Calculated properties

| Crystal | Space group | System | lab value | Theory | Remark | Result |
|---|---|---|---|---|---|---|
| ReLi2Cl6 | R-3 | - | - | rVV10 | not the ground state | ρ 3.562 g cm⁻³; mean NN distance 2.408 Å; cell length a 6.242 Å; lattice parameter c 17.11 Å; average distance from the Li site to its 3 nearest neighbors 2.463 Å |
| Sn2GeSiO8 | Pm | -0.75% biaxial strain in the (001) plane | - | revTPSS | - | direction-averaged hole mass m$_{h}$ (harmonic mean) 1.590 m_0 |
| MnO$_{6}$PdPt$_{2}$ | Cmmm | - | - | PBE+U | - | magnetic moment per atom 0.00 μ_B/atom |
| PtSSe | Cm | - | - | rVV10 | - | D(E) averaged from about 0.4 eV below to about 0.4 eV above E$_{F}$ 0.170 states/eV per atom; VRH shear modulus G 32.98 GPa; Young's modulus E in the Hill approximation 81.81 GPa |
| ordered AgGaSe$_{0.5}$Te$_{1.5}$ | Pmm2 | under 4.5 GPa | - | PBEsol | doubtful | D(E) averaged from about 0.2 eV below to about 0.2 eV above E$_{F}$ 0.419 states/eV per atom |
| NiAs-type molybdenum mononitride | P6$_{3}$/mmc | +2.25% biaxial strain in (11-20), no Poisson relaxation | - | rSCAN | - | D(E) averaged from about 0.2 eV below to about 0.2 eV above E$_{F}$ 0.504 states/eV per atom; mean Fermi speed 6.628 10⁵ m/s |
| B1 zinc(II) oxide | - | biaxially strained by -0.8% in the (001) plane | unstrained ZnO (P63mc): volume = 11.90 Å³/atom (293 K, diffraction) | PET-OMat-S (machine-learned potential) | - | volume 10.2 Å^3/atom |
| AlCoLa$_{2}$O$_{6}$ | P4/mmm | - | - | PET-OMat-S (machine-learned potential) | without LO-TO splitting | highest-frequency Γ mode without LO–TO splitting 654 cm⁻¹ |
| WReTe4 | P-6m2 | at 0.5 GPa | - | rVV10 | - | cell length a 3.651 Å; lattice parameter c 13.79 Å; ρ 9.182 g cm⁻³; mean NN distance 2.751 Å; average distance from the W site to its 6 nearest neighbors 2.777 Å |
| ordered LiAgSnSb$_{1.5}$As$_{0.5}$ | Fmm2 | - | - | PBE | - | formation energy from the elements -0.16 eV/atom |
| ordered Hf$_{0.5}$Zr$_{0.5}$Mo$_{2}$N$_{3}$ | P312 | biaxially strained by +1% in the (0001) plane | - | PBEsol | - | volume 10.6 Å^3/atom |
| LiSbTe$_{2}$ | R-3m | biaxially strained by -1% in the (0001) plane | - | PBE | - | cell length a 4.298 Å; lattice parameter c 21.32 Å; ρ 5.609 g cm⁻³; mean NN distance 3.035 Å; min. Sb–1NN distance 3.087 Å; longest Sb–neighbour distance in the first coordination sphere 3.087 Å |
| CsCl-type iron rhodium | - | biaxially strained by -3% in the (001) plane | - | PBEsol | - | ρ 10.26 g cm⁻³; mean NN distance 2.559 Å; min. Rh–1NN distance 2.559 Å; longest Rh–neighbour distance in the first coordination sphere 2.559 Å; out-of-plane strain normal to (001) 4.840 % |
| ordered Sn$_{0.25}$Ge$_{0.5}$Si$_{0.25}$O$_{2}$ | Immm | - | - | PBEsol | - | computed lowest direct bandgap 1.931 eV |
| ordered Cd$_{0.5}$Zn$_{0.5}$S$_{0.5}$Se$_{0.5}$ | Pmm2 | biaxially strained by +0.75% in the (100) plane | - | MACE-MPA-0 (machine-learned potential) | - | E$_{strain}$ 0.867 meV per atom; average in-plane stress (tensile positive) 0.744 GPa |
| AlGa$_{2}$LuO$_{6}$ | R3 | - | - | PBE | - | computed bandgap energy 3.58 eV |
| ordered Sc$_{0.5}$Ga$_{0.5}$N | P3m1 | - | - | GW (G0W0 from PBE) | - | computed bandgap energy 2.92 eV |
| ZrTe2 | P-3m1 | +2% biaxial strain in the (0001) plane, other dimensions held | - | LDA | - | computed bandgap energy 0.00 eV |
| ordered In$_{2}$S$_{2.5}$Se$_{0.5}$ | C2 | biaxially strained by +0.8% in the (010) plane | - | PBE | - | volume 23.6 Å^3/atom |
| ZrTi4N5 | I4/m | -3% uniaxial strain along [100] | - | PBEsol | - | lattice parameter c 4.319 Å; ρ 6.049 g cm⁻³; mean NN distance 2.064 Å; min. N–1NN distance 2.019 Å; longest N–neighbour distance in the first coordination sphere 2.202 Å; ⟨ε$_{⊥}$⟩ 0.658 % |
| ordered YSc$_{2.5}$Al$_{0.5}$N$_{4}$ | C222 | - | - | HSE06 | - | computed bandgap energy 1.20 eV |
| ordered Sr$_{0.5}$Ca$_{0.5}$TaO$_{3}$ | Amm2 | - | - | PBEsol | - | ρ 8.119 g cm⁻³; mean NN distance 2.112 Å; cell length a 7.441 Å; b lattice parameter 3.070 Å; lattice parameter c 10.49 Å; average distance from the Ta site to its 6 nearest neighbors 2.052 Å |
| F$_{4}$INSn$_{2}$ | Pmmm | - | - | PBE+D3(BJ) | - | D(E) averaged from about 0.2 eV below to about 0.2 eV above E$_{F}$ 0.766 states/eV per atom |
| CNTi$_{2}$ | P4/mmm | biaxially strained by +3% in the (001) plane | - | PBEsol | - | cell length a 3.093 Å; lattice parameter c 4.201 Å; ρ 5.032 g cm⁻³; mean NN distance 2.100 Å; min. N–1NN distance 2.100 Å; longest N–neighbour distance in the first coordination sphere 2.187 Å |